Calculated properties

## Li2Be2PSb (P4mm)
r²SCAN results
heat of formation: -0.43 eV atom⁻¹

## MgTaAu2 (P4/mmm)
r²SCAN results
ρ_0λ within the basal plane: 6.878 10⁻¹⁶ Ω m²
out-of-plane (c-axis) ρλ product: 12.42 10⁻¹⁶ Ω m²

## MgCN2 (R-3m), +2% biaxial strain in the (0001) plane, other dimensions held
WC results
E_strain: 4.527 meV atom⁻¹
half-trace of the in-plane stress tensor (compression negative): 3.510 GPa

## CaWO4 (P2/c), +1.6% biaxial strain in the (100) plane
r²SCAN results
remark: without LO-TO splitting
maximum zone-center phonon frequency (no LO-TO splitting): 908 cm⁻¹
measured: unstrained CaWO4 (scheelite, I41/a): highest zone-centre phonon = 912 cm⁻¹ (single crystal, Raman, Ag mode)

## 3R-MoSe2
r²SCAN+rVV10 results
theoretical lowest direct band-gap energy E_dir: 1.549 eV
measured: MoSe2 (2H, P63/mmc): smallest direct gap = 1.6 eV

## Nb4C3 (R3m)
DFT-LDA results
DOS within ~0.2 eV of E_F: 0.456 states/eV per atom

## CaCd2O3 (P-3m1)
r²SCAN results
density: 6.480 g/cm^3
mean nearest-neighbour distance: 2.368 angstrom
cell parameter a: 3.378 angstrom
lattice parameter c: 8.115 angstrom
average nearest-neighbor distance at the 6-coordinate Ca site: 2.366 angstrom

## SrZrO3 (C2/m)
HSE results
theoretical lowest direct band-gap energy E_dir: 5.353 eV

## A15 Ti3Ir, (001) biaxial strain, ε = +1.2%
GGA-PBEsol results
atomic volume: 15.3 Å3/atom
measured: unstrained Ti3Ir (Pm-3n): volume = 15.64 Å³/atom (diffraction)

## Ga2BAlN3As (Pm)
HSE results
theoretical band gap: 1.05 eV

## AgZnVS2O2 (C2)
r²SCAN results
polycrystalline longitudinal sound velocity: 3.450 km s⁻¹
polycrystalline transverse sound velocity: 1.895 km s⁻¹
elastic Debye temperature θ_D: 235.9 K

## CsAuZnTe2 (Cmme)
r²SCAN+D3(BJ)-ATM results
heat of formation: -0.69 eV atom⁻¹

## Hf4AuC2P (P-6m2)
HSE results
atomic volume: 15.8 Å3/atom

## AgAl3P2Te2 (P-4m2)
DSH results
theoretical lowest direct band-gap energy E_dir: 1.774 eV

## Nb3N (P-6m2)
r²SCAN results
DOS within ~0.2 eV of E_F: 0.705 states/eV per atom
average v_F: 4.060 10⁵ m/s

## ordered Mg0.75Zn0.25O (Pm-3m), -4.5% axial strain along [111] at fixed cross-section
GGA-PBEsol results
theoretical lowest direct band-gap energy E_dir: 3.541 eV

## SrPb3S4 (R-3m)
HSE results
atomic volume: 26.9 Å3/atom

## Nb2CrZn (P4/mmm)
r²SCAN results
DOS within ~0.2 eV of E_F: 0.440 states/eV per atom

## MgCd3S3Se (P3m1), at 3 GPa
r²SCAN results
atomic volume: 24.4 Å3/atom

## ordered Ba1.5Ca0.5Mg (P4/mmm)
GGA-PBEsol results
remark: without LO-TO splitting
maximum zone-center phonon frequency (no LO-TO splitting): 158 cm⁻¹

## RbCdAsF6 (P312)
GGA-PBEsol results
remark: doubtful
effective mass of electrons: 3.80 m_e

## CaAl2C2 (P-3m1)
GGA-PBEsol results
heat of formation: -0.26 eV atom⁻¹

## BaLaAuS2Se (Cmcm)
DD-PBE0 results
theoretical band gap: 2.51 eV

## rhombohedral LaCuO3, +1.2% [0001] uniaxial strain
DFT-LDA results
theoretical band gap: 0.00 eV

## YCa2SbO6 (R3)
r²SCAN results
static k value: 13.7

## Mn2CoB2 (Cmmm)
r²SCAN results
atomic volume: 9.2 Å3/atom

## HfGe2 (Cmcm), +1% [001] uniaxial strain
HSE results
DOS within ~0.2 eV of E_F: 0.261 states/eV per atom
E_strain: 1.095 meV atom⁻¹
axial stress under uniaxial loading (tensile positive): 1.709 GPa

## ZrPdAg (I4mm)
PET-OMAD-S (machine-learned potential) results
heat of formation: -0.48 eV atom⁻¹

## face-centered cubic Ir, -2.25% [111] uniaxial strain
GGA-PBEsol results
DOS within ~0.2 eV of E_F: 0.898 states/eV per atom
average v_F: 7.966 10⁵ m/s
direction-averaged Drude plasma frequency: 10.83 eV
free-carrier plasma energy in the ab plane: 10.85 eV
Drude plasma energy ħω_p along the c axis: 10.79 eV
direction-averaged ρλ: 3.666 10⁻¹⁶ Ω m²
measured: Ir (Fm-3m): product of resistivity and mean free path = 3.8 10⁻¹⁶ Ω m² (film, 295 K, by Fuchs' model, Fuchs-Sondheimer fit of resistivity against thickness)

## K2NiF4-type Ca2SiO4 (I4/mmm), (100) biaxial strain, ε = -1%
PET-OMat-S (machine-learned potential) results
atomic volume: 10.8 Å3/atom
measured: unstrained Ca2SiO4 (P21/c): volume = 12.32 Å³/atom (diffraction)

## Ruddlesden-Popper Ba2SnO4 (I4/mmm), +1% uniaxial strain along [001]
r²SCAN results
atomic volume: 16.5 Å3/atom
measured: unstrained Ba2SnO4 (I4/mmm): volume = 16.17 Å³/atom (diffraction)

## InB3N4 (P-43m)
GGA-PBEsol results
static k value: 13.2